At the PBEsol level, fluorite-type CuAl2 shows a formation energy from the elements of -0.19 eV per atom. In the lab, CuAl2 (I4/mcm) shows a formation enthalpy of -9.75 kcal/mol (298 K). At the PBEsol+D3(BJ) level, a sheet of InSbSe3 [R3m] (1 layer) (remark: doubtful) shows an ionization potential of 5.73 eV. According to PBE+D3(BJ), neutral v_{Sb} in A7 Sb (32-atom cell, from the pure elements) (remark: doubtful: it includes the strain energy of another functional's geometry) has a ΔEf of 1.61 eV. When Sb (rhombohedral, R-3m) is measured, the vacancy formation energy is 1.4 eV. At the PBE level, CuAl2-type NiTa2(101) (5.8 Å film) shows an average DOS within approximately ±0.2 eV of the Fermi level of 1.177 states/eV per atom. At the r2SCAN+rVV10 level, a 2D sheet of GeSb2STe3 [R3m] (2 layers) (remark: doubtful) shows an ionization potential of 4.06 eV. At the PBE level, SnNiTi2(100) [Ama2] (4.6 Å film) shows a workfunction of 4.24 eV. At the HSE06@PBE level, 3C-SiC(110) (9.3 Å film, hydrogen-capped) shows a calculated electronic band gap of 2.98 eV. In the lab, bulk SiC (F-43m) shows a band gap of 2.3 eV. At the PBEsol level, Ti2CN(11-20) [R-3m] (7.5 Å film) shows an E_surf of 3.46 J/m2. According to PET-OMAD-S (machine-learned potential), MgVSbO6 [Cm] has a Γ-point frequency of the computational cell's topmost phonon branch of 916.5 1/cm. According to PBE, neutral v_{Si} (next to 4 Ge, 1 Si and 5 W) in W3Ge2Si4 [I4/mmm] (36-atom cell, from the pure elements) has a ΔEf of 1.54 eV. According to PBEsol, 2H-MnBaO3(11-20) [P63/mmc] (8.6 Å film) (remark: not the ground state) has a largest local magnetic moment (spin contribution) of 2.603 μ_B. According to B3LYP, ordered YSc0.5In1.5N3 [Pm] has a calculated electronic band gap of 2.11 eV. At the r2SCAN level, neutral Li_{i} in Ga2ScN3 [P3m1] (48-atom cell, from the pure elements) shows a ΔEf of 1.89 eV. According to PBEsol, Au_{Co} in Al2CoIr [P4/mmm] (25% Au) has an a-axis length of 2.950 Å, a c lattice constant of 5.942 Å, an average distance from the impurity site to the 8 nearest atoms of 2.613 Å and a relative change in volume per atom of 4.559 %. According to PBE, Bi_{W} (site 1 of 2) in a sheet of MoW2S6 (25% Bi) (remark: doubtful) has a total spin moment ms of the cell of 0.167 μ_B and a largest local magnetic moment (spin contribution) of 0.046 μ_B. According to PBE, neutral Ge_{Li} in ordered LiAg2Sn0.5Ge0.5 [R-3m] (32-atom cell) (remark: doubtful) has an average DOS within approximately ±0.4 eV of the Fermi level of 0.262 states/eV per atom.